Calculated properties

Formula	Symmetry	System	Theory	Remark	Result	expt.
TiScBr6	R-3	-	PET-OMat-S (machine-learned potential)	-	bulk modulus 20 GPa	-
Cu1 F4 Pt1	Immm, No. 71	-	hybrid DFT (HSE06)	-	density of states within about 0.2 eV of the Fermi level 0.144 states/eV per atom; spin polarisation near the Fermi level -69.63 %	-
Co1 Pd1 Zn6	P4/mmm, No. 123	pressurized to 20 GPa	PET-MAD-S 1.6 (machine-learned potential)	-	volume 11.6 Å³ per atom	-
C9H8BrNS	P-1, No. 2	pressurized to 0.5 GPa	r²SCAN+D3(BJ)	doubtful: the cells may differ in a second way, such as a distortion that only some of them made, so their differences needn't come from the stated change	calculated band gap 2.06 eV	-
chalcopyrite AgAlS2	-	-	DFT (LDA)	doubtful: it includes the strain energy of another functional's geometry	energy of formation -0.82 eV per atom	-
CuAu-I-type PtMn	-	-	PBEsol+SOC	doubtful: the run may have ended in a false, metastable or unconverged electronic or spin state	density of states within about 0.4 eV of the Fermi level 0.659 states/eV per atom	-
Ca2 Pt4 Si3 Ta1	P-4m2, No. 115	-	SevenNet-0 (machine-learned potential)	-	energy of formation -0.91 eV per atom	-
Ga5AlN2P4	P3m1	-	DFT (r2SCAN)	-	volume 17.2 Å³ per atom	-
MgCdZn4Se6	P3m1	-0.75% uniaxial strain along [1-100]	DFT (r2SCAN)	-	hole mass (harmonic mean over directions) 0.457 m_e; energy relative to the unstrained cell 0.304 meV/atom; uniaxial stress, positive in tension -0.484 GPa	-
Pb3ZrTiSnO9	Cm	-1.5% biaxial strain in the (010) plane	mBJ	doubtful	mean electron mass 2.12 electron masses	-
Pb2 Se3 Sn2 Te1	P4mm, No. 99	-	hybrid DFT (HSE06)	-	calculated smallest direct gap 0.683 eV	-
Mo2W2S7Te	P3m1	+1.6% uniaxial strain along [11-20], other dimensions held	r²SCAN+D3(BJ)	doubtful: the gap is so narrow that the bands may be inverted	mean electron mass 0.42 electron masses	-
monoclinic AgCNS	-	-	GW (G0W0 from r²SCAN)	-	calculated smallest direct gap 4.134 eV	-
Li5 O1 P1	P4/mmm, No. 123	-	HSE12	-	volume 10.9 Å³ per atom	-
Al3 Fe4 Mn1	P4/mmm, No. 123	ε_[001] = +2%, uniaxial	DFT (LDA)	doubtful	energy relative to the unstrained cell 3.149 meV/atom; uniaxial stress, positive in tension 4.320 GPa	-
Ba1 Cu4 P2	R-3m, No. 166	(0001)-plane biaxial strain: -1%	DFT (r2SCAN)	-	strain normal to the (0001) plane 0.627 %	-
Hf2 In2 O7	C2/m, No. 12	cell parameters taken from Ga2Hf2O7	hybrid DFT (HSE06)	-	calculated smallest direct gap 3.261 eV	-
Hf3Zr3GaBi2	P-62m	+3% biaxial strain in the (11-20) plane	DFT (r2SCAN)	-	strain normal to the (11-20) plane -2.179 %	-
scheelite-type YVO4	I41/a, No. 88	ε_[001] = -1.5%, uniaxial	DFT (PBEsol)	-	volume 11.5 Å³ per atom	unstrained YVO4 (I41/amd): volume = 13.28 Å³/atom (diffraction)
Cd4Hg3S6Se	R3m	-	hybrid DFT (HSE06)	doubtful: it includes the strain energy of another functional's geometry	energy of formation -0.52 eV per atom	-
Br5 Cl1 K2 Zr1	I4mm, No. 107	-	DFT (PBEsol)	-	energy of formation -1.79 eV per atom	-
As2 Ba1 Zn2	P-3m1, No. 164	(0001)-plane biaxial strain: +2%, cell clamped out of plane	TPSSh	-	onset of strong absorption (10 per μm) 1.927 eV; reflectance at 589 nm 39.53 %; refractive index at 589 nm 4.249; extinction coefficient at 589 nm 0.747; refractive index at 193 nm 1.358; extinction coefficient at 193 nm 2.378	-
HfNbMo2N4	P3m1	-	BLYP	-	density of states within about 0.4 eV of the Fermi level 0.502 states/eV per atom	-
Sn2BAs	Cmcm	-	DFT (r2SCAN)	-	density 6.502 g/cm³; mean distance to the nearest neighbour 2.500 Å; lattice constant a 3.571 Å; lattice constant b 28.51 Å; lattice constant c 3.242 Å; mean distance from the Sn site to its first shell of neighbours 3.130 Å	-
Fe1 Ga1 Ir2 Pd1 Ti2 Zn1	I212121, No. 24	ε = +2.4% along [100], all other strain components zero	vdW-DF2	-	density of states within about 0.4 eV of the Fermi level 0.398 states/eV per atom; spin polarisation near the Fermi level 13.46 %; largest spin moment on one atom 0.408 μB	-
Al3 Cu2 Rh1	P4/mmm, No. 123	-	DFT (PBEsol)	-	volume 13.1 Å³ per atom	-
Au1 Ir1 S4	P2/m, No. 10	-	DFT (PBEsol)	doubtful	mean electronic relative permittivity 16.93; long-wavelength refractive index (mean over directions) 4.115	-
Co8 Nb1 W3	P-4m2, No. 115	-	SevenNet-l3i5 (machine-learned potential)	-	energy of formation -0.15 eV per atom	-
V2CoNiSi2	P-4m2	-1% biaxial strain in the (001) plane	AM05	-	density of states within about 0.2 eV of the Fermi level 1.068 states/eV per atom; largest spin moment on one atom 0.001 μB	-
C1 N2 O1 Se2	P212121, No. 19	-	HSE06+D3(BJ)	-	onset of strong absorption (10 per μm) 2.455 eV; reflectance at 589 nm 18.58 %; refractive index at 589 nm 2.515; extinction coefficient at 589 nm 0.006; refractive index at 193 nm 2.147; extinction coefficient at 193 nm 0.831	-
Al1 Ca1 Cu1 Se3	Cm, No. 8	-	hybrid DFT (HSE06)	-	calculated band gap 1.78 eV	-
Al9 Ni1 Ru2 Ti4	P4mm, No. 99	-	DFT (PBEsol)	-	energy of formation -0.43 eV per atom	-